| Formula | Symmetry | Case | Functional | Remark | Calculated smallest direct gap [eV] | lab value |
|---|---|---|---|---|---|---|
| In5Al2P4As3 | R3m, no. 160 | (0001) biaxial strain, ε = +2.4% | mTASK | - | 1.591 | - |
| Al5P4As | I-4m2 | - | HSE06 | - | 2.350 | - |
| ordered Cd0.25Hg0.75Te | I-42m, no. 121 | at p = 3 GPa | r²SCAN | doubtful: the gap is so narrow that the bands may be crossed or inverted | 0.067 | - |
| InGaAl2O6 | R-3, no. 148 | +0.5% axial strain in the [0001] direction | HSE06 | - | 5.202 | - |
| Ge3N4 | P31c | +3.6% biaxial strain in the (11-20) plane, other dimensions held | HSEsol | - | 3.080 | - |
| HfZrTi2Ni4Ge4 | Pm, no. 6 | shear strain of +1.12% between the [010] and [001] directions | vdW-DF-cx | - | 0.588 | - |
| wolframite-type InVO4 | P2/c | +1.5% biaxial strain in the (001) plane | HSE06 | - | 3.031 | - |
| Mg2BeS3 | Cc, no. 9 | shear strain of +4.5% between the [010] and [001] directions | HSE06 | - | 4.626 | - |
| RbK2NaBr4 | P2/m, no. 10 | - | AM05 | - | 4.223 | - |
| BaHfN2 | I-42d, no. 122 | in the BaTiN2 lattice | r²SCAN | - | 2.830 | unstrained BaHfN2 (P4/nmm): smallest direct gap 2.18 eV (298 K, diffuse reflectance) |
| LiCuInAlTe4 | I-4, no. 82 | +3% axial strain in the [110] direction | HSE06 | - | 2.053 | - |
| ordered Ga2Te1.5Se1.5 | P1, no. 1 | at p = 6 GPa | HSE06 | - | 1.775 | - |
| Ag2CaSnSe4 | I-42m, no. 121 | - | PBEsol | - | 0.518 | - |
| RbBiSTe | R3m | - | GLLB-SC | - | 2.630 | - |
| Zn3SSeTe | Cm, no. 8 | shear strain of +1.12% between the [001] and [010] directions | r²SCAN | - | 1.623 | - |
| Ta2O5 | Cmmm, no. 65 | - | HSE06 | - | 4.307 | Ta2O5 (Amm2): band gap 4.0 eV (powder, diffuse reflectance) |